Compound  Symmetry  System  Theory  Result  measured
tetragonal LiAg2SbS4  I-42m  -  PET-OMAD-S+D3(BJ) (machine-learned potential)  shear modulus (Hill average) 13.84 GPa; Young's modulus (Hill average) 37.91 GPa; elastic constant C11 56.08 GPa; elastic constant C12 40.59 GPa; elastic constant C13 44.86 GPa; elastic constant C33 66.31 GPa  -
tetragonal CoV5Ge2  P-4m2  -  MACE-MPA-0 (machine-learned potential)  shear modulus (Hill average) 80.52 GPa; Young's modulus (Hill average) 209.9 GPa; elastic constant C11 286.3 GPa; elastic constant C12 141.0 GPa; elastic constant C13 109.1 GPa; elastic constant C33 307.6 GPa  -
rhombohedral AlInS2  R-3m  -  SevenNet-0 (machine-learned potential)  shear modulus (Hill average) 21.68 GPa; Young's modulus (Hill average) 56.89 GPa; elastic constant C11 93.40 GPa; elastic constant C12 31.22 GPa; elastic constant C13 26.29 GPa; elastic constant C33 100.4 GPa  -
tetragonal CdBeSiO4  I-4  on the lattice of BeCdGeO4  SevenNet-0+D3(BJ) (machine-learned potential)  shear modulus (Hill average) 51.14 GPa; Young's modulus (Hill average) 127.1 GPa; elastic constant C11 172.5 GPa; elastic constant C12 60.18 GPa; elastic constant C13 56.69 GPa; elastic constant C33 89.63 GPa  -
hexagonal GaNbHfC  P-6m2  on the lattice of TiNbGaC  PET-OMat-S (machine-learned potential)  shear modulus (Hill average) 119.2 GPa; Young's modulus (Hill average) 301.0 GPa; elastic constant C11 357.2 GPa; elastic constant C12 140.6 GPa; elastic constant C13 145.4 GPa; elastic constant C33 324.8 GPa  -
rhombohedral SnZnSe3  R-3  -  MACE-MPA-0 (machine-learned potential)  shear modulus (Hill average) 10.60 GPa; Young's modulus (Hill average) 28.18 GPa; elastic constant C11 88.39 GPa; elastic constant C12 39.28 GPa; elastic constant C13 10.27 GPa; elastic constant C33 21.69 GPa  -
tetragonal FeNi3  I4/mmm  -  PET-OMat-S (machine-learned potential)  shear modulus (Hill average) 94.43 GPa; Young's modulus (Hill average) 238.8 GPa; elastic constant C11 238.6 GPa; elastic constant C12 133.8 GPa; elastic constant C13 131.7 GPa; elastic constant C33 250.9 GPa  -
rhombohedral Cu3PtCo3  R3m  -  EAM (force field)  shear modulus (Hill average) 52.08 GPa; Young's modulus (Hill average) 139.7 GPa; elastic constant C11 237.6 GPa; elastic constant C12 114.3 GPa; elastic constant C13 89.28 GPa; elastic constant C33 259.3 GPa  -
trigonal V2WHf2Se10  P-3m1  -  rVV10  shear modulus (Hill average) 22.52 GPa; Young's modulus (Hill average) 56.52 GPa; elastic constant C11 99.62 GPa; elastic constant C12 26.71 GPa; elastic constant C13 19.36 GPa; elastic constant C33 44.14 GPa  -
GaAl4N2As3  R3m  -  PET-OMat-S (machine-learned potential)  shear modulus (Hill average) 32.98 GPa; Young's modulus (Hill average) 87.35 GPa; elastic constant C11 114.0 GPa; elastic constant C12 65.72 GPa; elastic constant C13 51.41 GPa; elastic constant C33 192.7 GPa  -
rhombohedral GaRhRuMn  R3m  -  SevenNet-l3i5 (machine-learned potential)  shear modulus (Hill average) 26.77 GPa; Young's modulus (Hill average) 77.26 GPa; elastic constant C11 259.9 GPa; elastic constant C12 208.1 GPa; elastic constant C13 204.2 GPa; elastic constant C33 281.3 GPa  -
orthorhombic TiCaO3  -  -  DFT (PBEsol)  shear modulus (Hill average) 108.3 GPa; Young's modulus (Hill average) 272.2 GPa; Poisson's ratio (Hill average) 0.256; longitudinal speed of sound in a polycrystal 8.980 km/s; transverse speed of sound in a polycrystal 5.140 km/s  shear modulus 106 GPa (ultrasonic interferometry), Poisson's ratio 0.25 (perovskite), longitudinal speed of sound 8.84 km/s (perovskite, isotropic aggregate), transverse speed of sound 5.07 km/s (perovskite, isotropic aggregate)
tetragonal NiCoCaSiGe  P4mm  -  MACE-MPA-0 (machine-learned potential)  shear modulus (Hill average) 53.15 GPa; Young's modulus (Hill average) 135.0 GPa; elastic constant C11 166.8 GPa; elastic constant C12 46.31 GPa; elastic constant C13 75.20 GPa; elastic constant C33 154.5 GPa  -
orthorhombic Pt3Pd3V2  Fmmm  -  MACE-MPA-0 (machine-learned potential)  shear modulus (Hill average) 104.4 GPa; Young's modulus (Hill average) 269.2 GPa; Poisson's ratio (Hill average) 0.289; longitudinal speed of sound in a polycrystal 5.026 km/s; transverse speed of sound in a polycrystal 2.738 km/s; elastic Debye temperature 368.7 K  -
rhombohedral CrCs4GeBr12  R-3m  -  MACE-MPA-0 (machine-learned potential)  shear modulus (Hill average) 4.62 GPa; Young's modulus (Hill average) 11.82 GPa; elastic constant C11 16.14 GPa; elastic constant C12 6.49 GPa; elastic constant C13 4.96 GPa; elastic constant C33 15.03 GPa  -
rhombohedral ZrTeFI  R3m  on the lattice of ZrTeHI  rVV10  shear modulus (Hill average) 21.38 GPa; Young's modulus (Hill average) 57.48 GPa; elastic constant C11 145.0 GPa; elastic constant C12 82.60 GPa; elastic constant C13 26.11 GPa  -
monoclinic PbCsH  P21/m  -  DFT (PBEsol)  shear modulus (Hill average) 5.20 GPa; Young's modulus (Hill average) 13.45 GPa; Poisson's ratio (Hill average) 0.293; longitudinal speed of sound in a polycrystal 1.794 km/s; transverse speed of sound in a polycrystal 0.971 km/s  -
tetragonal Fe4PdPt3  P4mm  -  PET-OMat-S (machine-learned potential)  shear modulus (Hill average) 51.55 GPa; Young's modulus (Hill average) 141.2 GPa; elastic constant C11 290.1 GPa; elastic constant C12 86.28 GPa; elastic constant C13 160.6 GPa; elastic constant C33 229.2 GPa  -
MgLi2SnS4  I-42m  -  MACE-MPA-0 (machine-learned potential)  shear modulus (Hill average) 18.51 GPa; Young's modulus (Hill average) 47.56 GPa; elastic constant C11 53.76 GPa; elastic constant C12 34.96 GPa; elastic constant C13 27.81 GPa; elastic constant C33 45.86 GPa  -
tetragonal GeSi5C6  P-4m2  -  DFT (r2SCAN)  shear modulus (Hill average) 196.1 GPa; Young's modulus (Hill average) 454.0 GPa; elastic constant C11 518.5 GPa; elastic constant C12 14.68 GPa; elastic constant C13 130.9 GPa  -
orthorhombic MoVB  Cmcm  -  PET-OMat-S (machine-learned potential)  shear modulus (Hill average) 142.1 GPa; Young's modulus (Hill average) 359.3 GPa; Poisson's ratio (Hill average) 0.265; longitudinal speed of sound in a polycrystal 7.616 km/s; transverse speed of sound in a polycrystal 4.308 km/s; elastic Debye temperature 633.7 K  -
Sc3Zn2In  P4/mmm  -  PET-OMat-S (machine-learned potential)  shear modulus (Hill average) 37.63 GPa; Young's modulus (Hill average) 95.95 GPa; elastic constant C11 96.08 GPa; elastic constant C12 55.50 GPa; elastic constant C13 61.60 GPa; elastic constant C33 90.17 GPa  -
tetragonal Ti5Se4  I4/m  -  SevenNet-l3i5 (machine-learned potential)  shear modulus (Hill average) 34.18 GPa; Young's modulus (Hill average) 89.96 GPa; elastic constant C11 114.0 GPa; elastic constant C12 75.40 GPa; elastic constant C13 55.47 GPa; elastic constant C33 133.0 GPa  -
monoclinic CdSbS2Cl  C2/m  -  MACE-MPA-0 (machine-learned potential)  shear modulus (Hill average) 14.59 GPa; Young's modulus (Hill average) 36.46 GPa; Poisson's ratio (Hill average) 0.249; longitudinal speed of sound in a polycrystal 3.164 km/s; transverse speed of sound in a polycrystal 1.828 km/s; elastic Debye temperature 205.6 K  -